First-principles data

When Zr3CuAs (Cmcm) is calculated with DFT (PBEsol), the atomic volume is 19.8 Å^3/atom.

When Na2PbMnP2O8 (P-3m1) is calculated with DFT (PBEsol), the atomic volume is 12.2 Å^3/atom.

We ran DFT (PBEsol) on PuGa2 (P6/mmm) and found that its atomic volume is 19.4 Å^3/atom.

When Fe3GaTl2 (P4/mmm) is calculated with MACE-MPA-0 (machine-learned potential), the atomic volume is 16.7 Å^3/atom.

We ran PET-MAD-S 1.6 (machine-learned potential) on γ-caesium lead iodide and found that its atomic volume is 46.1 Å^3/atom. Measurements on CsPbI3 (Pnma) find a volume of 44.39 Å³/atom (293 K, diffraction).

We ran PET-OMat-S (machine-learned potential) on Ta2Nb2MoP5 (P-6m2) (-2.25% [11-20] uniaxial strain) and found that its atomic volume is 15.6 Å^3/atom.

When Hf2FePdP2 (P-4m2) is calculated with MS1, the atomic volume is 16.3 Å^3/atom.

We ran hybrid DFT (HSE06) on Ga2AlB2As5 (R3m) (ordering with R3m symmetry, 40% of pairs unlike) and found that its atomic volume is 19.0 Å^3/atom.

When Pt3Cu4 (R3m) (external pressure of 6 GPa) is calculated with PET-OMAD-S (machine-learned potential), the atomic volume is 12.8 Å^3/atom.

When MgRuIn (Amm2) ((001) in-plane biaxial strain of -1.2%) is calculated with DFT (PBEsol), the atomic volume is 16.5 Å^3/atom.

When LiGaSe2 (lithium selenogallate) (P-4m2) is calculated with PBEsol+D3(BJ), the atomic volume is 21.8 Å^3/atom. Experiment gives LiGaSe2 (Pna21) a volume of 22.98 Å³/atom (diffraction).

When 1T'-molybdenum ditelluride is calculated with rev-vdW-DF2, the atomic volume is 25.5 Å^3/atom. Experiment gives MoTe2 (P63/mmc) a volume of 24.96 Å³/atom (diffraction).